Computed values

Crystal  Symmetry  Method  Remark  net magnetization [μ_B/atom]  lab value
barium erbium copper oxide (BaEr2CuO5)  Pnma  DFT (LDA)  in its own antiferromagnetic order; 4f moments left out  0.00  -
green phase CuTm2BaO5  -  r²SCANh  in its own antiferromagnetic order; 4f moments left out  0.00  -
spinel CuRh2S4  Fd-3m  PBE+D3  -  0.00  -
lacunar spinel GaV4Se8  F-43m  DFT-HSE06  -  0.54  GaV4Se8 (rhombohedral distorted lacunar spinel, R3m): saturation moment per atom 0.06538 μB (1.8 K, SQUID magnetometry)
C40 NbSi2  P6222  vdW-DF-cx  -  0.00  -
AlCr2C MAX phase  -  AM05  -  0.00  -
cubic TiEuO3  -  vdW-DF2  in its own antiferromagnetic order  0.00  TiEuO3 (perovskite, slightly tetragonal at low temperature, I4/mcm): saturation moment per atom 1.346 μB (powder, SQUID magnetometry)
gallium niobium sulfide (GaNb4S8)  F-43m  DFT (LDA)  -  0.00  -
manganese oxide (Mn3O4)  I41/amd  MS2  in its own antiferromagnetic order  0.00  saturation moment per atom 0.267 μB (in a field of 10 kOe)
heazlewoodite (Ni3S2)  -  vdW-DF2  -  0.00  -
Cu3Au-type Pt3Sc  -  DFT (LDA)  -  0.00  -
TaFe2 intermetallic  P63/mmc  revPBE  -  0.31  -
beta-FeNaO2  -  MS2  in its own antiferromagnetic order  0.00  FeNaO2 (R-3m): saturation moment per atom 1.25 μB (in a saturating field, pulsed-field magnetization to 25 T)
sodium vanadium oxide (NaV2O4)  C2/c  optB86b-vdW  -  0.00  -
iron arsenide (Fe2As)  P4/nmm  vdW-DF-cx  in its own antiferromagnetic order  0.00  -
rock-salt GdAs  -  revPBE  -  3.50  -
manganese niobium oxide (MnNb2O6)  Pbcn  DFT-PBEsol  in its own antiferromagnetic order  0.00  -
Heusler AlTiNi2  -  vdW-DF-cx  -  0.00  -
gadolinium boride (GdB6)  Pm-3m  r²SCAN+rVV10  in its own antiferromagnetic order  0.00  -
skutterudite Ru4EuSb12  -  DFT-PBE  -  0.38  saturation moment per atom 0.429 μB (filled skutterudite, single crystal, printed per Eu)
gadolinium scandium sulfide (GdScS3)  Pnma  DFT-PBEsol  in its own antiferromagnetic order  0.00  -
Y3Fe5O12  Ia-3d  B3LYP  -  0.25  saturation moment per atom 0.25 μB (garnet, single crystal, 5.5 K, vibrating sample magnetometry)
L12 Pd3Y  Pm-3m  DFT (LDA)  -  0.00  -
A15 GaV3  -  BLYP  -  0.12  -
Mn3Sm2Sb4S12  C2/m  DFT-PBEsol  in its own antiferromagnetic order; 4f moments left out  0.00  -
CePO4  P21/c  B3LYP  -  0.17  -
helvine (Mn4Be3Si3O12S)  -  BEEF-vdW  in its own antiferromagnetic order  0.00  -
1T-TiTe2  P-3m1  OFR2  -  0.00  -
barium ruthenium oxide (Ba4Ru3O10)  Cmce  BLYP  in its own antiferromagnetic order  0.00  -
monoclinic CuF2  P21/c  r²SCAN+D3  in its own antiferromagnetic order  0.00  -
CuAs2O4  P42/mbc  DFT-HSE06  -  0.14  net moment 0.15 μB/atom (at 1.85 K, by SQUID magnetometry, on randomly oriented crystals)
A15 Ti3Ir  Pm-3n  HSE06+D3  -  0.33  -